## tetragonal Be$_4$NiO$_3$ [P$\bar{4}$m2]
r²SCAN results
atomic volume: 7 A^3/atom

## tetragonal CaMgGe$_2$ [I4/mmm]
r²SCAN results
ΔE$_f$: -0.3 eV/atom

## tetragonal V$_5$Rh$_3$ [P$\bar{4}$m2], (001) slab
r²SCAN results
work function Φ: 4.5 eV

## orthorhombic Mn$_2$SnSiO$_6$ [Pna2$_1$]
r2SCAN+U+rVV10 results
ΔE$_f$: -2.3 eV/atom

## monoclinic Sr$_2$RuO$_5$ [P2$_1$/c]
r²SCAN results
atomic volume: 15 A^3/atom

## θ-alumina
HSE06 results
calculated energy band gap: 6.6 eV
expt.: band gap 7.4 eV (θ)

## tetragonal Tb$_2$FeCoC$_2$ [P4$_2$/mcm]
r²SCAN results
remark: 4f moments left out
maximum local magnetic moment: 1.91 μ_B
μ$_{0M}$: 0.00 T
absolute spin polarisation at the Fermi level: 0.00 %
energetic preference for ferromagnetism over the lowest-lying alternative ordering: -130 meV per magnetic atom

## tetragonal Nb$_2$V$_5$BeSiB$_4$ [P4/mcc], (110) slab
r²SCAN results
specific surface energy: 3.2 J/m2

## tetragonal GeSe$_3$ [P4$_3$]
r²SCAN results
atomic volume: 28 A^3/atom

## La2CuFeO6 [P21/c]
r2SCAN+U results
bulk modulus: 164 GPa

## tetragonal rubidium niobate (RbNbO$_3$) [P4mm]
r²SCAN results
ΔE$_f$: -2.7 eV/atom

## trigonal germanium antimonide (GeSb) [P$\bar{3}$m1]
r2SCAN+rVV10 results
D$_{calc}$: 5.82 g/cc
energy of cohesion: 3.33 eV/atom
total density of states (TDOS) at E$_F$: 0.131 per eV per atom

## Ru2VO4F2 [Cmmm]
r2SCAN+U results
remark: the magnetic order is undecided
magnetic moment per atom: 0.0 Bohr magnetons per atom

## triclinic Fe$_9$(OH)$_{27}$·5H$_2$O [P1], element: Fe
PBEsol+U+V results
mean linear-response U: 5.97 eV
mean extended Hubbard parameter V for metal–ligand pairs (linear response): 0.90 eV
d character of the VBM (PBEsol+U+V): 17 %

## orthorhombic CuBi$_3$ [Pmna]
r2SCAN+rVV10 results
atomic volume: 30 A^3/atom

## Sc2Ag3Ge3 [Pm]
r²SCAN results
atomic volume: 19 A^3/atom

## triclinic Pd$_5$Ag$_2$Si$_3$ [P$\bar{1}$]
r²SCAN results
ΔE$_f$: -0.5 eV/atom

## monoclinic VN$_2$O$_7$ [P2$_1$/c]
PET-MAD, harmonic, on a structure that the potential relaxed and DFT didn't results
lowest Γ-point optical phonon frequency from a machine-learned potential (negative if imaginary): 23 cm-1
ML-potential frequency of the top Gamma-point phonon excluding the LO shift: 1819 cm-1
MLIP-predicted frequency of the softest cell-doubling mode (negative for an unstable mode): -5 cm-1
upper limit of the phonon spectrum predicted by an ML potential: 1819 cm-1

## tetragonal GeTaN$_3$ [I$\bar{4}$m2]
r²SCAN results
ΔE$_f$: -0.6 eV/atom

## hexagonal Al$_3$NTe$_3$ [P6$_3$/m]
r2SCAN+rVV10 results
D$_{calc}$: 3.95 g/cc
signed distance to the hull of all other phases (positive above): 112 meV atom⁻¹
energy of cohesion: 4.11 eV/atom

## tetragonal Fe$_8$Rh$_3$Pd [I4/mmm]
r²SCAN results
shear modulus: 86 GPa
E: 224 GPa

## monoclinic HfTc2O6 [C2/m, monoclinic]
r²SCAN results
atomic volume: 11 A^3/atom

## orthorhombic CsAs$_2$Cl$_7$ [Pnma]
r²SCAN results
calculated energy band gap: 3.8 eV

## tetragonal zinc arsenide (Zn$_3$As$_2$) [P4$_2$/nmc]
r2SCAN+rVV10 results
atomic volume: 20 A^3/atom
expt.: Zn3As2 (Pn-3m): volume 19.61 Å³/atom (diffraction)

## trigonal Mn$_2$NiAl$_3$ [P$\bar{3}$m1]
r²SCAN results
ΔE$_f$: -0.4 eV/atom

## orthorhombic cadmium pyroantimonate (Cd$_2$Sb$_2$O$_7$) [Imma]
r²SCAN results
ΔE$_f$: -1.5 eV/atom

## triclinic CuAuCrO$_5$ [P$\bar{1}$]
r2SCAN+U results
remark: the magnetic order is undecided
maximum local magnetic moment: 0.66 μ_B
μ$_{0M}$: 0.00 T
absolute spin polarisation at the Fermi level: 0.00 %
energetic preference for ferromagnetism over the lowest-lying alternative ordering: -5 meV per magnetic atom

## monoclinic Cu$_2$Ru$_2$O$_5$ [C2/m]
r²SCAN results
magnetic moment per atom: 0.0 Bohr magnetons per atom

## Y2Mn3P4 [P63/mmc]
r2SCAN+rVV10 results
magnetic moment per atom: 0.7 Bohr magnetons per atom

## rhombohedral Re$_3$B [R$\bar{3}$c], (11$\bar{2}$3) slab
r²SCAN results
work function Φ: 5.2 eV

## tetragonal Fe$_4$Co [I4/mmm]
r²SCAN results
atomic volume: 12 A^3/atom

## rhombohedral Ba$_3$Mn$_2$As$_2$Te$_2$ [R$\bar{3}$m], (10$\bar{1}$7) slab
r2SCAN+rVV10 results
specific surface energy: 0.4 J/m2